r2SCAN meta-GGA run on ZrSiS (space group P4/nmm, tetragonal) (remark: without LO-TO splitting) finished: highest zone-center phonon = 344 cm⁻¹; vs experiment: highest zone-centre phonon = 347 cm⁻¹ (tetragonal PbFCl-type, single crystal, 300 K, Raman spectroscopy)
PBE+D3 run on SnZrS3 (space group Pnma, orthorhombic) (remark: without LO-TO splitting) finished: highest zone-center phonon = 334 cm⁻¹; vs experiment: highest zone-centre phonon = 331.5 cm⁻¹ (single crystal, 5 K, Raman)